C4H9FeN2O2S (C2/m): theory against experiment

Volume: calculated: r2SCAN+rVV10 9.91 Å³/atom | expt.: 10.60 Å³/atom (173 K, diffraction)